Calculated properties

At the PBEsol level, Rh4As4Se3S (Cm) shows a shear sound speed (polycrystalline) of 3.157 km s⁻¹ and a Debye temperature from elastic constants of 403.0 K.
At the HISS+SOC level, monoclinic In2S2Se (No. 9) shows a shear sound speed (polycrystalline) of 1.789 km s⁻¹ and a Debye temperature from elastic constants of 194.3 K.
According to HSE06, ZrTiZn10 (C2/m) has a shear sound speed (polycrystalline) of 2.692 km s⁻¹ and a Debye temperature from elastic constants of 356.7 K.
At the PET-OMAD-S (machine-learned potential) level, orthorhombic Mg3Hf2ZrIr3Al3 (No. 44) shows a shear sound speed (polycrystalline) of 2.227 km s⁻¹ and a Debye temperature from elastic constants of 293.6 K.
At the HSE06 level, monoclinic Ac3LuO6 (No. 8) shows a shear sound speed (polycrystalline) of 1.990 km s⁻¹ and a Debye temperature from elastic constants of 255.4 K.
According to HSE06, Cu2ZnSiO4 (C2/m) has a shear sound speed (polycrystalline) of 3.303 km s⁻¹ and a Debye temperature from elastic constants of 504.9 K.
At the PET-OMAD-S (machine-learned potential) level, monoclinic In6N2AsPSb2 (No. 8) shows a shear sound speed (polycrystalline) of 1.679 km s⁻¹ and a Debye temperature from elastic constants of 193.1 K.
At the HSE06 level, monoclinic Be2Si2P3Sb (No. 5) shows a shear sound speed (polycrystalline) of 4.525 km s⁻¹ and a Debye temperature from elastic constants of 564.7 K.
At the PET-OMat-S+D3(BJ) (machine-learned potential) level, cubic BaSrOsH6 (No. 216) shows a shear sound speed (polycrystalline) of 1.920 km s⁻¹ and a Debye temperature from elastic constants of 270.2 K.
According to MACE-MPA-0 (machine-learned potential), monoclinic Co2Cu5Ni (No. 10) has a shear sound speed (polycrystalline) of 2.683 km s⁻¹ and a Debye temperature from elastic constants of 395.7 K.
At the PET-OMat-S (machine-learned potential) level, Co5NiPt3 (P31m) shows a shear sound speed (polycrystalline) of 2.707 km s⁻¹ and a Debye temperature from elastic constants of 384.7 K.
At the PBEsol level, orthorhombic CaSnSb2O8 (No. 65) (remark: doubtful: it relaxed to a cell whose proportions differ from the given one's by over 8%) shows a shear sound speed (polycrystalline) of 3.627 km s⁻¹ and a Debye temperature from elastic constants of 519.0 K.
According to r2SCAN, InAlN2 (Pmm2) has a shear sound speed (polycrystalline) of 3.881 km s⁻¹ and a Debye temperature from elastic constants of 551.2 K.
According to PET-OMAD-S (machine-learned potential), K2CdBr3Cl (Cm) has a shear sound speed (polycrystalline) of 1.484 km s⁻¹ and a Debye temperature from elastic constants of 157.5 K.
According to PBEsol, orthorhombic HfSi2GeO8 (No. 65) has a shear sound speed (polycrystalline) of 4.730 km s⁻¹ and a Debye temperature from elastic constants of 741.8 K.
At the PBEsol level, Mg2V2O7 (C2/m) shows a shear sound speed (polycrystalline) of 3.626 km s⁻¹ and a Debye temperature from elastic constants of 528.0 K.
According to HSE06, monoclinic RbK2NaCl4 (No. 10) has a shear sound speed (polycrystalline) of 2.081 km s⁻¹ and a Debye temperature from elastic constants of 219.5 K.
According to vdW-DF2, monoclinic BaSn2O3 (No. 15) has a shear sound speed (polycrystalline) of 1.845 km s⁻¹ and a Debye temperature from elastic constants of 215.3 K.
According to PBEsol, Ag2AlBTe2Se2 (C2) has a shear sound speed (polycrystalline) of 1.265 km s⁻¹ and a Debye temperature from elastic constants of 148.7 K.
According to PET-OMAD-S (machine-learned potential), SrCaMo2O8 (I-4) has a shear sound speed (polycrystalline) of 2.713 km s⁻¹ and a Debye temperature from elastic constants of 378.6 K.
According to PBEsol, triclinic CuHg2GaTe3S (No. 1) has a shear sound speed (polycrystalline) of 1.672 km s⁻¹ and a Debye temperature from elastic constants of 184.1 K.
At the PET-OMat-S (machine-learned potential) level, cubic Nb4Rh4Bi3Sb (No. 215) shows a shear sound speed (polycrystalline) of 1.715 km s⁻¹ and a Debye temperature from elastic constants of 208.6 K.
According to PET-OMAD-S (machine-learned potential), Ta5NbRu2 (I4/mmm) has a shear sound speed (polycrystalline) of 2.239 km s⁻¹ and a Debye temperature from elastic constants of 294.0 K.
According to Stillinger-Weber (force field), monoclinic CdZn3SeS2Te (No. 8) has a shear sound speed (polycrystalline) of 2.558 km s⁻¹ and a Debye temperature from elastic constants of 295.9 K.
At the r2SCAN level, trigonal YMn2O6 (No. 162) shows a shear sound speed (polycrystalline) of 3.716 km s⁻¹ and a Debye temperature from elastic constants of 554.9 K.
According to PBEsol, monoclinic Au2GeSe3 (No. 9) has a shear sound speed (polycrystalline) of 1.327 km s⁻¹ and a Debye temperature from elastic constants of 153.6 K.
According to r2SCAN, monoclinic magnesium titanium trioxide (No. 12) has a shear sound speed (polycrystalline) of 4.206 km s⁻¹ and a Debye temperature from elastic constants of 619.5 K. Experiment gives MgTiO3 (R-3) a Debye temperature of 687 K (from elastic constants, from the density and sound velocities measured by Liebermann). Experiment gives MgTiO3 (ilmenite structure, R-3) a transverse speed of sound of 4.49 km/s (polycrystal).
According to HSE06, TiVGaAl (Pmmm) has a shear sound speed (polycrystalline) of 3.746 km s⁻¹ and a Debye temperature from elastic constants of 506.0 K.
According to PBEsol, tetragonal Fe3GeAl2 (No. 123) has a shear sound speed (polycrystalline) of 4.036 km s⁻¹ and a Debye temperature from elastic constants of 592.5 K.
According to PET-OMat-S (machine-learned potential), orthorhombic LaYRu2Ge2Si4 (No. 38) has a shear sound speed (polycrystalline) of 2.737 km s⁻¹ and a Debye temperature from elastic constants of 345.1 K.
According to SG4, cubic ZrTi3Ag4In4 (No. 215) has a shear sound speed (polycrystalline) of 2.196 km s⁻¹ and a Debye temperature from elastic constants of 266.9 K.
At the PBEsol level, SrPtAs2O8 (C2/m) shows a shear sound speed (polycrystalline) of 2.410 km s⁻¹ and a Debye temperature from elastic constants of 334.8 K.